Computed values

Calculations on K₃NaS₂O₈ (P3̄m1) with MACE-MPA-0 (machine-learned potential) yield a formation enthalpy of -2.02 eV per atom.

With PET-MAD-S 1.6 (machine-learned potential), we obtain for Al₅PAs₄ (R3m) a volume per atom of 22.4 Å³ per atom.

With MACE-MPA-0+D3(BJ) (machine-learned potential), we obtain for a neutral Cd vacancy in chalcopyrite CdSnAs2 (I-42d) (32-atom cell, from the pure elements) a defect formation enthalpy ΔH_f of 0.98 eV.

Calculations on the (11-20) surface of Li2AlGa2As (P3m1) (8.5 Å film) with PBEsol yield an E_vac − E_F of 3.89 eV.

Calculations on C15 CaPt₂ with r²SCAN+rVV10 yield a density of states N(E) averaged over approximately E_F ± 0.4 eV of 0.570 states/eV per atom.

With r²SCAN, we obtain for a neutral S-on-Se antisite in a sheet of Ga2SeS (36-atom cell, from the pure elements) a defect formation enthalpy ΔH_f of -0.25 eV.

With PBE, we obtain for Sc(Y) in YAuCu₄ (F4̄3m) (on 1 of 4 sublattice sites) a ΔE_sub of 0.19 eV.

Calculations on neutral V(Al) (next to 12 Al) in AgAl₃ (P4/mmm) (32-atom supercell at -1% equibiaxial strain parallel to (001), Ag-rich growth conditions) with RPBE (remark: doubtful: it includes the strain energy of another functional's geometry) yield a defect formation enthalpy ΔH_f of 0.82 eV.

Calculations on OsRuAl₄(110) surface (C2/m) (5.9 Å slab) with PBE yield an E_vac − E_F of 4.33 eV.

Calculations on thortveitite-type In2Ge2O7 (C2/m) with r²SCAN yield a volume per atom of 13.0 Å³ per atom. As measured, it has a volume of 12.54 Å³/atom (diffraction).

With PBE, we obtain for the (100) surface of TaIrSi2 (Pmn21) (8.3 Å film) a mean nearest-neighbour (NN) spacing of 2.460 Å, a film thickness measured between the outermost atomic centers of 6.570 Å and a min. internuclear distance of 2.321 Å.

With PET-OMAD-S (machine-learned potential), we obtain for Sc₃In₂N₅ (Immm) a formation enthalpy of -1.16 eV per atom.

Calculations on BaPbSr2Hf4O12 (I4/mmm) with LDA (remark: doubtful) yield a hole conductivity effective mass (directional harmonic mean) of 1.411 mₑ.

Calculations on the (010) surface of monoclinic Ga2S3 (Cc) (9.8 Å film) with PBE yield an E_surf of 0.41 J/m².

With LDA, we obtain for MgCd₂C₃N₆(010) surface (C2/m) (15.5 Å slab) a calculated smallest valence-to-conduction band gap at the same k-point of 2.332 eV.

With PBEsol, we obtain for the (100) surface of CeZnSbO (P4/nmm) (6.1 Å film) a mean nearest-neighbour (NN) spacing of 2.425 Å, a film thickness measured between the outermost atomic centers of 4.788 Å and a min. internuclear distance of 2.199 Å.

Calculations on a (112̄0) slab of VSe (~7 Å thick) with PBEsol (remark: not the ground state) yield an a-axis length of 5.776 Å, a lattice constant b of 6.339 Å, a mean nearest-neighbour (NN) spacing of 2.470 Å and an out-of-plane distance between the outermost atoms of 5.975 Å.

Calculations on Re (Cmcm) with PBE yield a volume per atom of 14.9 Å³ per atom. Measurements on Re (P63/mmc) find a volume of 14.71 Å³/atom (diffraction).

Calculations on neutral V(Sb) (next to 3 Se and 3 Te) in a sheet of Sb₂SeTe₂ (simulation box of 35 atoms) with PBEsol yield a calculated largest gap near E_F of 0.791 eV and a calculated electronic gap between occupied and empty levels of 0.000 eV.

Calculations on LiMg₂Ga(110) surface (Fm3̄m) (4.6 Å slab) with PET-OMAD-S (machine-learned potential) yield an E_surf of 0.61 J/m².

With r²SCAN, we obtain for Ni3Sn-type ZrNi₃ a density of states N(E) averaged over approximately E_F ± 0.4 eV of 0.334 states/eV per atom.

Calculations on a 2D slab of Bi₆TeS₅Se₃ with PBEsol yield a formation enthalpy of -0.35 eV per atom.

With r²SCAN, we obtain for Mn substituting for W (site 1 of 3) in W3Mo5N8 (Cm) (1 in 6) (remark: doubtful: it includes the strain energy of another functional's geometry) a ΔE_sub of 0.41 eV.

Calculations on the (10-10) surface of MgCd2Zn3O6 (P31m) (10.2 Å film) with r²SCAN yield a mean nearest-neighbour (NN) spacing of 1.963 Å, a film thickness measured between the outermost atomic centers of 8.399 Å and a min. internuclear distance of 1.864 Å.